Simulation summary

| Formula | Symmetry | System | Method | Remark | Result | lab value |
|---|---|---|---|---|---|---|
| La2YLuO6 | R3 | neutral Lu interstitial, 30-atom cell | TASK | doubtful: the cell, or its vacuum, may be too small for this result | theoretical largest gap near EF 3.128 eV | - |
| Ba2P2Sc | C2/c, No. 15 | neutral Ba vacancy (VBa), 30-atom cell, from the pure elements | HSE | doubtful: it includes the strain energy of another functional's geometry | defect formation energy 0.8 eV | - |
| In5AsSb4 | C2/m | neutral Sb vacancy (site 1 of 2), 30-atom cell, from the pure elements | PET-OMat-S (machine-learned potential) | - | defect formation energy 0.1 eV | - |
| (110) Ba5MgSr4 surface | P4/mmm, No. 123 | 9.2 Å film | r²SCAN | doubtful | electronic DOS in a window of about ±0.2 eV centered on the Fermi energy 1.421 states/eV per atom | - |
| Na2O4Pd3 | Immm, No. 71 | neutral O vacancy (VO), 36-atom cell, from the pure elements | WC | doubtful: it includes the strain energy of another functional's geometry | defect formation energy 3.0 eV | - |
| CaIn2Ni2 | P-1, No. 2 | - | GGA-PBEsol | - | electronic DOS in a window of about ±0.4 eV centered on the Fermi energy 0.654 states/eV per atom; Hill-averaged shear modulus GH 26.76 GPa; aggregate Young's modulus Y (VRH) 71.52 GPa; Poisson's ratio (Voigt–Reuss–Hill average) 0.337; longitudinal wave velocity of the polycrystalline aggregate 4.068 km/s; transverse sound velocity vt of the polycrystalline aggregate 2.020 km/s | - |
| pyrite-type iridium oxide | - | substitutional Se impurity at the O site (SeO), 1 in 16 | TM | doubtful: it includes the strain energy of another functional's geometry | ΔE_sub 3.2 eV | - |
| ordered Ge0.9375Si0.0625 | Fmm2, No. 42 | neutral Ge vacancy (VGe) (site 2 of 5), 32-atom cell, Ge-rich | SevenNet-0 (machine-learned potential) | - | defect formation energy 1.1 eV | - |
| (001) NbNiO4 surface | C2/m, No. 12 | 18.4 Å film | HSE | doubtful: it includes the strain energy of another functional's geometry | surface energy -0.5 J/m2 | - |
| YCo5 | P6/mmm | - | MACE-MPA-0 (machine-learned potential) | - | formation energy per atom -0.1 eV per atom | - |
| (0001) Mo3Ta2 surface | R-3m, No. 166 | 9.3 Å film | HSE | - | theoretical E_gap 0.0 eV | - |
| cristobalite-type germanium dioxide | P41212, No. 92 | substitutional P impurity at the O site (PO), 1 in 16 | HSE | - | cell length c 7.292 Å; mean dopant–neighbour distance over the 2 closest atoms 2.280 Å; change in cell volume per atom 5.870 % | - |
| AlLa3Sn2Tl3 | Cm, No. 8 | - | TM | - | electronic DOS in a window of about ±0.4 eV centered on the Fermi energy 0.383 states/eV per atom | - |
| Au3Bi2SbSn3 | P1, No. 1 | - | HSE | - | electronic DOS in a window of about ±0.4 eV centered on the Fermi energy 0.379 states/eV per atom | - |
| As2Mg | Cmce, No. 64 | - | sX-LDA | doubtful: the gap is so narrow that the bands may be crossed or inverted | theoretical E_gap 0.1 eV | - |
| AlCr | - | (110) surface slab, about 11 Å thick | GGA-PBEsol | doubtful | theoretical E_gap 0.0 eV | - |
| GeHfO8Sn2 | P-4m2, No. 115 | - | evGW0@r²SCAN | - | theoretical largest gap near EF 3.916 eV; theoretical HOMO-LUMO energy gap ΔEHL 3.916 eV | - |
| BrPoRh | C2/m, No. 12 | - | PET-MAD-S 1.6+D3(BJ) (machine-learned potential) | - | Hill-averaged shear modulus GH 17.60 GPa; aggregate Young's modulus Y (VRH) 45.61 GPa; Poisson's ratio (Voigt–Reuss–Hill average) 0.296 | - |
| Al5Mo | P6322, No. 182 | - | r²SCAN | - | cell parameter a 4.873 Å; cell length c 8.831 Å | a = 4.912, c = 8.86 Å (diffraction) |
| F5NaORb2Zr | I4mm, No. 107 | - | r²SCAN | - | mean atomic volume 16 Å³ per atom | - |
| Bi9La2Sr | P4/mmm, No. 123 | substitutional Ge impurity at the Bi site (GeBi) (site 2 of 4), 1 in 18 | r²SCAN+SOC | doubtful: it includes the strain energy of another functional's geometry | ΔE_sub 0.5 eV | - |
| Fe3Si | Fm-3m | Pd substituting for Fe (next to 8 Fe), 8.33% Pd | GGA-PBEsol | - | electronic DOS in a window of about ±0.4 eV centered on the Fermi energy 0.956 states/eV per atom; spin polarization P close to the Fermi level 8.03 %; total spin moment ms of the cell 17.35 μ_B; largest atomic spin magnetic moment 2.486 μ_B | - |
| Pt3Ti2Zr3 | P63/mcm, No. 193 | - | HSE | - | electronic DOS in a window of about ±0.4 eV centered on the Fermi energy 0.637 states/eV per atom | - |
| Fe2Co5Ge | Pbam | - | HISS | - | electronic DOS in a window of about ±0.4 eV centered on the Fermi energy 0.196 states/eV per atom; spin polarization P close to the Fermi level -10.27 %; largest atomic spin magnetic moment 3.320 μ_B | - |